Computed values

v2-sregTM run on B4PAsSb2 (R3m), +0.5% uniaxial strain along [11-20] finished: calculated E_g^dir = 1.284 eV
r2SCAN+rVV10 run on ordered Sc₀.₂Al₀.₈N (I4̄m2, no. 119) finished: calculated E_g^dir = 3.057 eV [experiment: Sc0.2Al0.8N (wurtzite, P63mc): band gap 5.4 eV (film, optical absorption)]
B3LYP run on Sn₃HfSSe₇ (P3m1, no. 156), +1.2% biaxial strain in the (0001) plane finished: calculated E_g^dir = 2.011 eV
DD-RSH-CAM run on chalcopyrite CdGeP₂, -1% uniaxial strain along [001] finished: calculated E_g^dir = 1.650 eV [experiment: unstrained CdGeP2 (chalcopyrite, I-42d): band gap 1.72 eV]
RS-DDH run on Al₆P₅As (P4̄m2, no. 115) finished: calculated E_g^dir = 2.192 eV
HSE06 run on Al₂B₄N₃P₃ (C222, no. 21), +1.5% uniaxial strain along [100] finished: calculated E_g^dir = 1.505 eV
HSE06 run on Ca₂Sr₂Rb₃CsAs₄ (Fmm2, no. 42), at 1.5 GPa finished: calculated E_g^dir = 2.105 eV
HSE06 run on Cd3Mg5S6Se2 (P3m1) finished: calculated E_g^dir = 2.240 eV, hole eff. mass (directional harmonic avg.) = 0.491 m0
B3LYP run on WSSe (R3m, no. 160) finished: calculated E_g^dir = 2.679 eV [experiment: WSSe (alloy, P63/mmc): optical gap 1.77 eV (1 layer, micro-photoluminescence peak)]
DD-r2SCANH run on Ca₅SrP₃At₃ (Cm, no. 8), at 6 GPa finished: calculated E_g^dir = 2.880 eV
TASK run on zinc-blende Si₀.₅Ge₀.₅ (F4̄3m, no. 216), +0.5% biaxial strain in the (111) plane finished: calculated E_g^dir = 2.666 eV
HSE06+D3 run on MoCl₆ (P3̄1m, no. 162), at 2 GPa finished: calculated E_g^dir = 1.753 eV
M06-SX run on Al₂Au₂S₃Se (C2, no. 5), on the lattice of Ag2Al2S3Se finished: calculated E_g^dir = 3.338 eV
r2SCANh run on B₄P₂AsSb (P3m1, no. 156) finished: calculated E_g^dir = 1.801 eV
HSE12s run on rutile PbO₂ finished: calculated E_g^dir = 1.022 eV
HISS+SOC run on LaSrSbS (R3m, no. 160) finished: calculated E_g^dir = 1.277 eV
HSE06 run on Mg₄Hg₂S₃Se₃ (P3m1, no. 156) finished: calculated E_g^dir = 1.789 eV
TPSS run on Al₂ScN₃ (I4̄m2, no. 119), -1.5% uniaxial strain along [100] finished: calculated E_g^dir = 2.335 eV
DD-r2SCANH run on ZnCd₃S₃Te (Pm, no. 6), +0.5% biaxial strain in the (010) plane finished: calculated E_g^dir = 2.120 eV
HSE06 run on In₂ScAg₃Te₆ (C2, no. 5) finished: calculated E_g^dir = 1.299 eV, hole eff. mass (directional harmonic avg.) = 0.441 m0
HSE06 run on Cs3SeO4H (P-43m), on the lattice of Cs3SO4H finished: calculated E_g^dir = 3.927 eV
LDA run on Al₂GaN₃ (P6₃mc, no. 186) finished: calculated E_g^dir = 3.373 eV [experiment: Al2GaN3 (alloy, P63mc): band gap 4.87 eV (film, optical transmittance and reflectance)]
optB88-vdW run on Al₂In₃P₂As₃ (Imm2, no. 44) finished: calculated E_g^dir = 0.436 eV
HSE06 run on herzenbergite (SnS), at 3 GPa finished: calculated E_g^dir = 1.294 eV [experiment: SnS (Pnma) at ambient pressure: smallest direct gap 1.23 eV (20 K, photoreflectance)]